Simulation summary

Q: What does r²SCAN give for NaCuO2 (sodium cuprate(III)) (Pnnm)?
A: The bulk modulus is 74 GPa.

Task: estimate the PBEsol result for Ti4Be2ZnB4 (Cmmm).
Answer: bulk modulus 180 GPa

Task: estimate the r²SCAN result for trirutile magnesium ditantalate.
Answer: bulk modulus 195 GPa
As measured, MgTa2O6 (P42/mnm) has a bulk modulus of 205.8 GPa (powder, high-pressure synchrotron X-ray diffraction).

Task: estimate the r²SCAN result for Lu3O4F (C2).
Answer: bulk modulus 125 GPa

Task: estimate the r2SCAN+U+rVV10 result for β-V2O5 (P21/m).
Answer: bulk modulus 66 GPa
Experiment gives V2O5 (Pmmn) a bulk modulus of 50 GPa.

Q: What does r²SCAN give for ScReB4 (Pbam)?
A: The bulk modulus is 251 GPa.

Q: What does r2SCAN+rVV10 give for Bi2CdIr2Th (P-4m2)?
A: The bulk modulus is 109 GPa.

Task: estimate the r2SCAN+rVV10 result for CaY2Bi2Te3 (P4/nmm).
Answer: bulk modulus 56 GPa

Q: What does r²SCAN give for FeCa3Sb (Pm-3m)?
A: The bulk modulus is 31 GPa.

Q: What does r²SCAN give for BaMoO3 (P63/mmc)?
A: The bulk modulus is 137 GPa.

Task: estimate the r²SCAN result for KHfTe2 (R-3m).
Answer: bulk modulus 39 GPa

Q: What does r²SCAN give for NbBO4 (I4_1/a)?
A: The bulk modulus is 297 GPa.

Task: estimate the r2SCAN+U result for Cu3Y2O6 (C2/m).
Answer: bulk modulus 140 GPa

Task: estimate the r²SCAN result for GaCo6MgGe5 (P-6m2).
Answer: bulk modulus 141 GPa

Task: estimate the r²SCAN result for Pd3LiH4 (I4/mmm).
Answer: bulk modulus 141 GPa

Q: What does PBEsol give for Hf3O (P-31m)?
A: The bulk modulus is 162 GPa.

Task: estimate the r2SCAN+rVV10 result for W2TeS3 (R3m).
Answer: bulk modulus 50 GPa

Task: estimate the r²SCAN result for BaPtO3 (P63cm).
Answer: bulk modulus 78 GPa

Task: estimate the r²SCAN result for HfMg4S6 (C2/m).
Answer: bulk modulus 68 GPa

Task: estimate the PBEsol result for BeY6I12 (R-3).
Answer: bulk modulus 18 GPa

Q: What does r2SCAN+rVV10 give for 1T-hafnium(IV) sulfide (P-3m1)?
A: The bulk modulus is 39 GPa.
Measurements on HfS2 (P-3m1) find a bulk modulus of 31.9 GPa.

Task: estimate the r²SCAN result for NiCu3Be4 (Im-3m).
Answer: bulk modulus 164 GPa

Q: What does r²SCAN give for Ir5Sc2Ge (Pbam)?
A: The bulk modulus is 238 GPa.

Q: What does r²SCAN give for RuMoGe (F-43m)?
A: The bulk modulus is 214 GPa.

Task: estimate the r2SCAN+rVV10 result for PdV2Se6 (C2/m).
Answer: bulk modulus 43 GPa

Task: estimate the r2SCAN+rVV10 result for N2H8K10LiZn6RhF28 (P1).
Answer: bulk modulus 60 GPa

Task: estimate the r2SCAN+rVV10 result for TaHg4Bi2F12 (P1).
Answer: bulk modulus 25 GPa

Task: estimate the r²SCAN result for Be2ZnS3 (Imm2).
Answer: bulk modulus 90 GPa

Task: estimate the r²SCAN result for TiLuLiO4 (Pnma).
Answer: bulk modulus 118 GPa

Q: What does r2SCAN+U give for Ni2Zn5O9 (I4_1/acd)?
A: The bulk modulus is 168 GPa.

Q: What does r²SCAN give for Au2CaO4 (I4_1/a)?
A: The bulk modulus is 114 GPa.

Task: estimate the r2SCAN+U result for AlCo4Cu5O10 (R-3m).
Answer: bulk modulus 198 GPa